First-principles data

compound	space group	system	method	remark	result	observed
HfPt2Se6	P-3m1	-	PBE+D3(BJ)	-	ρ_calc 8.935 g/cc; mean nearest-neighbour (NN) spacing 2.568 angstrom; a-axis length 3.736 angstrom; unit-cell parameter c 16.03 angstrom; mean bond length between the Hf site and its 6 nearest neighbours 2.675 angstrom	-
YIn2GaO6	R3	-	DFT-r2SCAN	-	me* 0.28 m₀	-
ordered W0.5Mo0.5Al5	P312	ε = +1.5% along [1-100], all other strain components zero	DFT-r2SCAN	-	mean nearest-neighbour (NN) spacing 2.741 angstrom; smallest first-neighbour distance of aluminum 2.734 angstrom; longest center-to-vertex distance in the Al coordination polyhedron 2.893 angstrom	-
Rb2PdAgF6	I4/mmm	-	DFT-PBEsol	-	mean density of states in a window of roughly ±0.2 eV centred on EF 0.348 states/eV per atom	-
InBiPBr	-	nanosheet, biaxial in-plane strain ε = +2%	DFT-PBEsol	-	mean nearest-neighbour (NN) spacing 2.823 angstrom; thickness between the outermost atoms 4.790 angstrom; smallest first-neighbour distance of phosphorus 2.749 angstrom; longest center-to-vertex distance in the P coordination polyhedron 2.901 angstrom	-
MoSe2 (molybdenum diselenide)	-	nanosheet	HSE06@PBE	-	theoretical Eg 1.9 eV	-
Fe2Pt3Ni3	P4mm	+0.75% biaxial strain in the (001) plane	DFT-PBEsol	-	mean density of states in a window of roughly ±0.2 eV centred on EF 0.929 states/eV per atom; spin polarization near EF -54.79 %; maximum local spin moment 3.039 μB; E_strained − E_unstrained 1.219 meV/atom; average in-plane stress (tensile positive) 2.089 GPa	-
HfRuTiN3	Imm2	-	revPBE	-	mean density of states in a window of roughly ±0.2 eV centred on EF 0.377 states/eV per atom	-
ordered W0.5Mo0.5C	Pmm2	sheared by +2.25% between the [100] and [010] axes	PET-OMat-S (machine-learned potential)	-	E_strained − E_unstrained 4.008 meV/atom; σ_shear 5.287 GPa	-
PdPtGe2	P4mm	initially P4mm	DFT-r2SCAN	doubtful: it includes the strain energy of another functional's geometry	ΔEf -0.4 eV per atom	-
CuI (copper(I) iodide)	-	nanosheet, uniaxial strain εyy = +3%, y in-plane and ⊥ shortest lattice vector	HSEsol	-	ionization potential (IP) 5.8 eV	-
ZnO (zinc oxide)	-	uniaxially strained by -0.8% along [1-100]	DFT-PBE	-	volume per atom 12 A^3/atom	unstrained ZnO (P63mc): volume = 11.90 Å³/atom (298 K, diffraction)
B1 rubidium hydride	-	+1.5% (001) biaxial strain, out-of-plane dimension fixed	vdW-DF-cx	-	softest optical mode frequency at q = 0 (negative if unstable) 385.2 cm^-1	-
ordered W0.5Mo0.5S2	P-6m2	uniaxially strained by +2.4% along [11-20]	PBE+D3(BJ)	-	ε(0) 12	-
Hf3TiN4	R-3m	+3% biaxial strain in the (0001) plane, other dimensions held	DFT-r2SCAN	-	mean density of states in a window of roughly ±0.2 eV centred on EF 0.334 states/eV per atom; E_strained − E_unstrained 36.81 meV/atom; average in-plane stress (tensile positive) 17.11 GPa	-
Pb3ZrTi2O9	Cmm2	-	DFT-PBEsol	-	ΔEf -2.5 eV per atom	-
ordered Sn0.5Si0.5O2	R-3m	pressure: 2 GPa	DFT-r2SCAN	-	volume per atom 22 A^3/atom	-
Mn3NCl3	Pm-3m	at the lattice parameters of Mg3NCl3	DFT-PBEsol	-	mean density of states in a window of roughly ±0.2 eV centred on EF 0.322 states/eV per atom; spin polarization near EF 4.71 %; maximum local spin moment 4.085 μB	-
CoPt2Fe	Pmmm	-	DFT-PBE	-	volume per atom 14 A^3/atom	-
h-boron nitride	-	-	DFT-r2SCAN	doubtful: it includes the strain energy of another functional's geometry	energy relative to the R3m phase 1.59 meV/atom	-
rhombohedral graphite (C)	R-3m	started as C2/m	r²SCAN+rVV10	doubtful: the gap is so narrow that the bands may be crossed or inverted	theoretical direct gap Eg,dir 0.023 eV	C (diamond, Fd-3m): smallest direct gap = 7.12 eV (onset of direct absorption, natural diamond, optical absorption)
AsAl2BN4	Pm	+0.75% biaxial strain in the (001) plane	DFT-PBE	-	longest center-to-vertex distance in the N coordination polyhedron 2.070 angstrom; strain perpendicular to the (001) plane -0.479 %	-
Be2InN2Cl	P-6m2	-	mBJ	-	theoretical Eg 1.6 eV	-
Se (selenium)	P3121	uniaxially strained by +1% along [0001]	PBE+D3(BJ)	-	mean ε_trans -0.559 %	-
ZnPbO2	P4mm	-	rev-vdW-DF2	-	ΔEf -1.2 eV per atom	-
CuPt-ordered GaAs0.5Sb0.5	-	-	SCAN	-	volume per atom 26 A^3/atom	-
TaCo2	Fd-3m	-	DFT-PBE	-	net magnetic moment μ 0.2 μB per atom	-
ordered InGa0.5Al0.5Se3	P-6m2	-	MACE-MPA-0 (machine-learned potential)	-	compression modulus 58 GPa	-
Ga2AlP3	P-3m1	-	DFT-r2SCAN	doubtful: it includes the strain energy of another functional's geometry	ΔEf -0.1 eV per atom	-
B2 CoFe	-	-	DFT-PBEsol	-	mean density of states in a window of roughly ±0.2 eV centred on EF 0.723 states/eV per atom; avg. Fermi velocity vF 3.845 10⁵ m/s; spin polarization near EF -56.19 %; maximum local spin moment 2.738 μB	ordered moment = 2.8 μB (for Fe, ordered alloy, approximate, neutron diffraction and magnetization)
ZnSiN2 (zinc silicon nitride)	R3m	(0001) biaxial strain, ε = -1.2%	DFT-PBEsol	-	volume per atom 10 A^3/atom	-
ordered CsPbBr1.5I1.5	Cmmm	-	LAK	-	me* 0.19 m₀	-